Calculated properties

Within DFT-r2SCAN, Mo3Ru2 (R-3m) is found to have an average volume per atom of 15.0 Å^3/atom.
Within DFT-r2SCAN, AgAuCu3In (P3m1) is found to have an average volume per atom of 15.0 Å^3/atom.
Within EAM (force field), Ti2Ag5 (R-3m, no. 166) (at 12 gigapascals) is found to have an average volume per atom of 15.8 Å^3/atom.
Ti5V (Amm2, no. 38) was studied in PET-OMat-S (machine-learned potential), where its average volume per atom equals 16.7 Å^3/atom.
Within HSE06+D3(BJ), C16H30Si2 (P-1, no. 2) (at 1 gigapascals) is found to have an average volume per atom of 8.3 Å^3/atom. In the lab, C16H30Si2 (P-1) at ambient pressure shows a volume of 9.78 Å³/atom (178 K, diffraction).
YPd5Al2 (I4/mmm, no. 139) (at 5 gigapascals) was studied in BEEF-vdW, where its average volume per atom equals 15.8 Å^3/atom.
Within DFT-PBEsol, Ti2NbTe4 (C2/m) is found to have an average volume per atom of 23.0 Å^3/atom.
Within HSE06+D3, C7H7NO2S4 (P2_1/c, no. 14) (at 3 gigapascals) is found to have an average volume per atom of 10.6 Å^3/atom. When C7H7NO2S4 (P21/c) at ambient pressure is measured, the volume is 11.97 Å³/atom (100 K, diffraction).
Sr2Ca4SeTe5 (C2/m, no. 12) was studied in DFT-r2SCAN, where its average volume per atom equals 33.2 Å^3/atom.
Within SevenNet-0 (machine-learned potential), Ni3Al5 (Cmmm, no. 65) is found to have an average volume per atom of 12.9 Å^3/atom.
Within MACE-MPA-0 (machine-learned potential), HfTa5C3Ge3 (P3m1, no. 156) is found to have an average volume per atom of 17.3 Å^3/atom.
Zr7Mo (I4/mmm, no. 139) was studied in PET-OMat-S (machine-learned potential), where its average volume per atom equals 21.8 Å^3/atom.